Calculated properties

Crystal & Space group & System & Theory & Remark & Highest-frequency Γ mode without LO–TO splitting [cm^-1] & experiment \\
\hline
fluorite ceria & - & -1.6% (001) biaxial strain & GGA-PBEsol & without LO-TO splitting & 464 & unstrained CeO2 (cubic fluorite, Fm-3m): highest zone-centre phonon = 464 cm⁻¹ (ceramic, 300 K, Raman scattering) \\
GaPPt$_5$ & P4/mmm & - & GGA-PBEsol & without LO-TO splitting & 361 & - \\
A15 PtTi$_3$ & - & +2% biaxial strain parallel to (111), zero out-of-plane strain & r2SCAN meta-GGA & without LO-TO splitting & 293 & - \\
Ba$_3$HfO$_9$TiZr & P3m1 & +2% biaxial strain parallel to (0001), zero out-of-plane strain & PET-OMat-S+D3(BJ) (machine-learned potential) & without LO-TO splitting & 729 & - \\
ordered SnS$_{0.25}$Se$_{0.5}$Te$_{0.25}$ & C2/m & - & r2SCAN meta-GGA & without LO-TO splitting & 166 & - \\
CoZrF$_6$ (cobalt hexafluorozirconate) & R$\bar{3}$ & - & r2SCAN meta-GGA & without LO-TO splitting & 657 & - \\
TiZnAl & P-6m2 & on the lattice of TiZnGa & GGA-PBEsol & without LO-TO splitting & 379 & - \\
CsAgZnTe2 & I-4m2 & - & GGA-PBEsol & without LO-TO splitting & 157 & - \\
CaCd$_2$Cs$_2$S$_4$ & C2/m & +1.2% axial strain in the [100] direction & r2SCAN meta-GGA & without LO-TO splitting & 293 & - \\
Bi$_2$CaO$_6$ & P$\bar{3}$1m & +1% biaxial strain parallel to (0001), zero out-of-plane strain & BLYP+D3(BJ) & doubtful: it relaxed to a cell whose proportions differ from the given one's by over 8%; without LO-TO splitting & 518 & - \\
In$_2$Ti$_5$W & I4/mmm & - & PET-OMat-S (machine-learned potential) & without LO-TO splitting & 243 & - \\
SiO2 & C2221 & +1.5% uniaxial strain along [001] & r2SCAN meta-GGA & without LO-TO splitting & 1256 & unstrained SiO2 (rutile (stishovite), P42/mnm): highest zone-centre phonon = 967 cm⁻¹ (Raman scattering) \\
BPd$_2$ & Pnnm & -1.2% (100) biaxial strain & HSE06 hybrid DFT & without LO-TO splitting & 587 & - \\
Al$_3$Cu$_3$NbTa & P4mm & -1.5% (001) biaxial strain & r2SCAN meta-GGA & without LO-TO splitting & 372 & - \\
cubic boron phosphide & - & -2% axial strain in the [110] direction & BLYP & without LO-TO splitting & 800 & unstrained BP (zinc blende, F-43m): highest zone-centre phonon = 794 cm⁻¹ (300 K, Raman scattering) \\
Al$_4$NP$_2$Sb & P$\bar{4}$m2 & -1.6% (110) biaxial strain & GGA-PBEsol & without LO-TO splitting & 483 & - \\